Computed values

zinc hexathiohypodiphosphate (Zn2P2S6) in C2/m
functional: PBEsol
average volume per atom: 20.1 Å³ per atom

spinel CuRh2S4 in Fd-3m
functional: rev-vdW-DF2
lattice constant a: 9.819 angstrom
lab value: a = 9.72 Å (spinel)

CsCl-type cobalt monoaluminide
functional: HSE06+D3
G (polycrystalline average): 149 GPa
isotropic Young's modulus: 329 GPa
isotropic transverse contraction ratio: 0.103
stiffness matrix element C11: 302 GPa
stiffness matrix element C12: 56.6 GPa
stiffness matrix element C13: 56.6 GPa
lab value: Young's modulus 294 GPa (B2)

GdScO3 in Pnma
functional: HSEsol
average volume per atom: 12.2 Å³ per atom
lab value: volume 12.47 Å³/atom (diffraction)

CuCsS6 in P-1
functional: r²SCANh
lattice constant a: 7.292 angstrom
length of lattice vector b: 10.834 angstrom
c: 11.261 angstrom
interaxial angle alpha: 74.44 deg
β angle: 84.98 deg
lattice angle γ: 78.09 deg

corundum-type V2O3 in R-3c
functional: optB86b-vdW
V spin magnetic moment ms: 1.07 μ_B
lab value: ordered moment 1.2 μB (for V)

Ba3GeS5 in Pnma, geometry optimized at the r²SCAN+rVV10 level
functional: B3LYP
calculated bandgap energy: 3.49 eV
lab value: band gap 3.0 eV (orthorhombic, single crystal)

V6O13 in C2/m
functional: PBE
V spin magnetic moment ms: 0.74 μ_B
O spin magnetic moment ms: 0.11 μ_B

Cs2AgVS4 in Fddd
functional: r²SCAN0
average volume per atom: 31.7 Å³ per atom
lab value: volume 30.87 Å³/atom (diffraction)

CsCl-type thallium monoiodide
functional: AM05
remark: too near zero to be told from an imaginary frequency
transverse optical phonon frequency at the Γ point: 16.9 cm-1
lab value: zone-centre TO phonon 53 cm⁻¹ (CsCl type, infrared absorption)

delafossite palladium cobalt oxide
functional: vdW-DF-cx
G (polycrystalline average): 89.3 GPa
isotropic Young's modulus: 237 GPa
isotropic transverse contraction ratio: 0.325
stiffness matrix element C11: 334 GPa
stiffness matrix element C12: 134 GPa
stiffness matrix element C13: 149 GPa

spinel Ti2LiO4
functional: HSEsol
ΔEf: -3.05 eV/atom